{"formula": "AsP2", "sg": "C2/m", "xc": "r2SCAN+rVV10", "remark": "has imaginary modes; without LO-TO splitting", "highest zone-center phonon [cm⁻¹]": 508}
{"formula": "perovskite CaO3Ti", "sg": "Pnma", "xc": "r2SCAN meta-GGA", "remark": "has imaginary modes; without LO-TO splitting", "highest zone-center phonon [cm⁻¹]": 813}
{"formula": "trigonal AgCr2FeO8", "sg": "P-3m1", "xc": "r2SCAN+U", "remark": "has imaginary modes; without LO-TO splitting", "highest zone-center phonon [cm⁻¹]": 1024}
{"formula": "NiCu7", "sg": "Fm-3m", "xc": "r2SCAN meta-GGA", "remark": "without LO-TO splitting", "highest zone-center phonon [cm⁻¹]": 268}
{"formula": "SrLaMnNbO6", "sg": "Pc", "xc": "r2SCAN+U", "remark": "without LO-TO splitting", "highest zone-center phonon [cm⁻¹]": 731}
{"formula": "orthorhombic AgCu3S2", "sg": "Ibam", "xc": "r2SCAN meta-GGA", "remark": "has imaginary modes; without LO-TO splitting", "highest zone-center phonon [cm⁻¹]": 431}
{"formula": "orthorhombic BaNb2O4", "sg": "Pbcm", "xc": "r2SCAN meta-GGA", "remark": "without LO-TO splitting", "highest zone-center phonon [cm⁻¹]": 682}
{"formula": "Mg3NF3", "sg": "Pm-3m", "xc": "r2SCAN meta-GGA", "remark": "without LO-TO splitting", "highest zone-center phonon [cm⁻¹]": 598}
{"formula": "tetragonal Ba2Mn3O2Sb2", "sg": "I4/mmm", "xc": "r2SCAN meta-GGA", "remark": "has imaginary modes; without LO-TO splitting", "highest zone-center phonon [cm⁻¹]": 351}
{"formula": "InGaVF6", "sg": "P312", "xc": "r2SCAN+U", "remark": "without LO-TO splitting", "highest zone-center phonon [cm⁻¹]": 504}
{"formula": "cubic CsMgPO4·6H2O", "xc": "r2SCAN meta-GGA", "remark": "has imaginary modes; without LO-TO splitting", "highest zone-center phonon [cm⁻¹]": 3329}
{"formula": "beta-quartz-type AlO4P", "xc": "r2SCAN meta-GGA", "remark": "has imaginary modes; without LO-TO splitting", "highest zone-center phonon [cm⁻¹]": 1264}
{"formula": "trigonal Ge3Se2Te", "sg": "P3m1", "xc": "r2SCAN+rVV10", "remark": "without LO-TO splitting", "highest zone-center phonon [cm⁻¹]": 203}
{"formula": "orthorhombic CrN3Zn2", "sg": "Cmc21", "xc": "r2SCAN meta-GGA", "remark": "without LO-TO splitting", "highest zone-center phonon [cm⁻¹]": 806}
{"formula": "tetragonal Ag2LaSi2", "sg": "I4/mmm", "xc": "r2SCAN meta-GGA", "remark": "without LO-TO splitting", "highest zone-center phonon [cm⁻¹]": 430}
{"formula": "tetragonal Be2GeN4Si", "sg": "I-4", "xc": "r2SCAN meta-GGA", "remark": "without LO-TO splitting", "highest zone-center phonon [cm⁻¹]": 853}
{"formula": "orthorhombic MoO4Ta", "sg": "Cmmm", "xc": "r2SCAN+U", "remark": "has imaginary modes; without LO-TO splitting", "highest zone-center phonon [cm⁻¹]": 807}
{"formula": "monoclinic C2H2N8O3Pb", "sg": "C2/c", "xc": "r2SCAN+rVV10", "remark": "without LO-TO splitting", "highest zone-center phonon [cm⁻¹]": 3532}
{"formula": "Zn(OH)2", "sg": "P212121", "xc": "r2SCAN meta-GGA", "remark": "without LO-TO splitting", "highest zone-center phonon [cm⁻¹]": 3381}
{"formula": "hexagonal N3W2", "xc": "r2SCAN+rVV10", "remark": "has imaginary modes; without LO-TO splitting", "highest zone-center phonon [cm⁻¹]": 713}
{"formula": "monoclinic AgCNS", "sg": "C2/c", "xc": "r2SCAN meta-GGA", "remark": "without LO-TO splitting", "highest zone-center phonon [cm⁻¹]": 2184, "observed": "highest zone-centre phonon = 2150 cm⁻¹ (powder, Raman)"}
{"formula": "triclinic SrC2O4·H2O", "sg": "P-1", "xc": "r2SCAN meta-GGA", "remark": "has imaginary modes; without LO-TO splitting", "highest zone-center phonon [cm⁻¹]": 3803}
{"formula": "tetragonal As4BeCdSi2", "sg": "I-4", "xc": "r2SCAN meta-GGA", "remark": "without LO-TO splitting", "highest zone-center phonon [cm⁻¹]": 472}
{"formula": "monoclinic BCuF5", "sg": "C2/c", "xc": "r2SCAN meta-GGA", "remark": "without LO-TO splitting", "highest zone-center phonon [cm⁻¹]": 1123}
{"formula": "rhombohedral Ba4O12Ti3Zr", "sg": "R-3m", "xc": "r2SCAN meta-GGA", "remark": "has imaginary modes; without LO-TO splitting", "highest zone-center phonon [cm⁻¹]": 833}
{"formula": "SrB4O6F2", "sg": "P-1", "xc": "r2SCAN meta-GGA", "remark": "without LO-TO splitting", "highest zone-center phonon [cm⁻¹]": 1445}
{"formula": "trigonal In3Ni2", "sg": "P-3m1", "xc": "r2SCAN meta-GGA", "remark": "without LO-TO splitting", "highest zone-center phonon [cm⁻¹]": 213}
{"formula": "cubic B2N4Sr3", "sg": "Pm-3m", "xc": "r2SCAN meta-GGA", "remark": "without LO-TO splitting", "highest zone-center phonon [cm⁻¹]": 1748}
{"formula": "BaBiVO5", "sg": "P-1", "xc": "r2SCAN meta-GGA", "remark": "without LO-TO splitting", "highest zone-center phonon [cm⁻¹]": 882}
{"formula": "orthorhombic CaMg3O4", "sg": "Pmmm", "xc": "r2SCAN meta-GGA", "remark": "without LO-TO splitting", "highest zone-center phonon [cm⁻¹]": 604}
{"formula": "hexagonal AlFeS7Sm3", "sg": "P63", "xc": "r2SCAN meta-GGA", "remark": "without LO-TO splitting", "highest zone-center phonon [cm⁻¹]": 480}
{"formula": "orthorhombic BiIrO8Y2", "sg": "Cmmm", "xc": "r2SCAN meta-GGA", "remark": "without LO-TO splitting", "highest zone-center phonon [cm⁻¹]": 757}